Q: What does PBE give for RuFe3Sn4 (No. 146)?
A: The formation energy is 0.14 eV/atom.

Task: estimate the PBEsol result for ordered Sn0.5Si0.5O2 (No. 65) (using the SnGeO4 cell parameters).
Answer: mean nearest-neighbour distance 1.895 Å and Si-site bond length averaged over the 6 nearest neighbours 1.883 Å

Q: What does SevenNet-l3i5 (machine-learned potential) give for Ba2AlTaO6 (P4/mmm)?
A: The formation energy is -2.94 eV/atom.

Task: estimate the PBE result for a 2D slab of tin monosulfide (under an in-plane biaxial strain of -1.5%).
Answer: calculated E_gap 1.43 eV

Q: What does PBEsol give for CsSrBr3 (Pnma) (-0.75% uniaxial strain along [010])?
A: The effective mass of electrons is 0.34 m0.

Q: What does HSE06@PBE give for a 2D slab of antimony triiodide (under an in-plane biaxial strain of -0.8%)?
A: The calculated E_gap is 2.84 eV.

Task: estimate the PET-MAD-S 1.6 (machine-learned potential) result for YSc2InN4 (No. 139) (remark: without LO-TO splitting).
Answer: highest-frequency Γ mode without LO–TO splitting 530 cm-1

Task: estimate the rev-vdW-DF2 result for a 2D slab of Ge4SSeTe2.
Answer: calculated E_gap 0.78 eV

Task: estimate the PBE result for ZnTe (F-43m) (+2.4% biaxial strain in the (001) plane).
Answer: ΔE vs. the undeformed cell 5.915 meV/atom and average in-plane stress (σxx + σyy)/2 (tensile > 0) 1.350 GPa

Q: What does r2SCAN give for rock-salt NbC (Fm-3m) (+2.4% biaxial strain in the (001) plane) (remark: without LO-TO splitting)?
A: The highest-frequency Γ mode without LO–TO splitting is 532 cm-1.
Experimentally, unstrained NbC (Fm-3m) has a zone-centre TO phonon of 17 THz (zone-centre optical mode, TO and LO not distinguished).

Q: What does Tersoff (force field) give for ordered Ge0.75Si0.25 (No. 115) (-1.5% [100] uniaxial strain)?
A: The lowest zone-center optical phonon frequency (negative if imaginary) is 169.9 cm-1.

Q: What does PET-OMat-S (machine-learned potential) give for monoclinic sodium yttrium chloride (No. 14)?
A: The volume is 26.2 Å3/atom.
In experiments on it, the volume is 25.23 Å³/atom (293 K, diffraction).

Q: What does HSE06 give for a 2D slab of InSb3Te6 (using the BiSb3Te6 cell parameters) (remark: doubtful)?
A: The E_vac − E_VBM is 5.43 eV.

Task: estimate the PBE+D3(BJ) result for β-bismuth monoiodide (No. 12) (+1.5% (001) biaxial strain).
Answer: ΔE vs. the undeformed cell 2.142 meV/atom and average in-plane stress (σxx + σyy)/2 (tensile > 0) 0.598 GPa

Q: What does vdW-DF-cx give for germanium nitride (No. 220)?
A: The calculated minimum vertical band gap is 1.988 eV.

Task: estimate the PBE result for TiSnO (No. 156).
Answer: lowest zone-center optical phonon frequency (negative if imaginary) 69.52 cm-1

Q: What does AM05 give for Rh2ZnGe3 (No. 42)?
A: The calculated E_gap is 0.00 eV.

Task: estimate the revPBE result for HfTaV4N6 (No. 156) (-2.4% equibiaxial strain in (10-10), other strain components zero).
Answer: N(E) within ~0.4 eV of EF 0.668 states/eV per atom

Q: What does PBEsol give for ordered Cd0.5Zn0.5O (No. 160)?
A: The volume is 13.8 Å3/atom.

Q: What does PBEsol give for Fe2PtNi9 (No. 123)?
A: The N(E) within ~0.4 eV of EF is 1.073 states/eV per atom, the spin polarisation of the electronic states near the Fermi level is -56.14 % and the maximum spin magnetic moment on a single atom is 2.911 μ_B.

Task: estimate the PBE result for Cu2InAlS4 (P-3m1).
Answer: volume 21.2 Å3/atom

Q: What does PET-OMat-S (machine-learned potential) give for Ni3Cd3Se4 (No. 6)?
A: The lowest zone-center optical phonon frequency (negative if imaginary) is 20.81 cm-1.

Task: estimate the HSE06@PBE result for CdZnSe2 (P3m1).
Answer: calculated E_gap 1.62 eV
As measured, CdZnSe2 (alloy, F-43m) has a band gap of 2.1 eV (experimental value quoted from Adachi's 2009 compilation).

Task: estimate the PET-OMat-S (machine-learned potential) result for Ir6GeAs (No. 166) (remark: without LO-TO splitting).
Answer: highest-frequency Γ mode without LO–TO splitting 288 cm-1

Q: What does rev-vdW-DF2 give for CaScNH2 (P-6m2)?
A: The formation energy is -0.53 eV/atom.

Task: estimate the PBEsol result for ReMnAl2Si2 (No. 115) (remark: not the ground state).
Answer: calculated E_gap 0.00 eV

Task: estimate the PET-OMat-S (machine-learned potential) result for Al2MnAg (P4/mmm).
Answer: polycrystalline shear modulus in the Voigt-Reuss-Hill approximation 57.74 GPa, E_Hill 147.3 GPa, single-crystal elastic constant C11 238.2 GPa, single-crystal elastic constant C12 58.18 GPa, single-crystal elastic constant C13 70.09 GPa and single-crystal elastic constant C33 138.8 GPa

Q: What does PBE give for TiVSi4 (Amm2) (remark: doubtful: it includes the strain energy of another functional's geometry)?
A: The formation energy is -0.39 eV/atom.

Task: estimate the WC result for wurtzite cadmium sulfide (No. 186).
Answer: volume 24.5 Å3/atom
When CdS (P63mc) is measured, the volume is 25.12 Å³/atom (diffraction).

Task: estimate the PW91 result for ordered Hf0.5Zr0.5W2 (No. 216).
Answer: N(E) within ~0.2 eV of EF 0.438 states/eV per atom

Task: estimate the HSE06 result for C3Si (No. 115).
Answer: calculated E_gap 2.25 eV

Q: What does PBEsol+U give for titanium orthosilicate (No. 164) (using the GeSiO4 cell parameters) (remark: doubtful)?
A: The harmonic average of the effective mass of holes over crystal directions is 1.201 m0.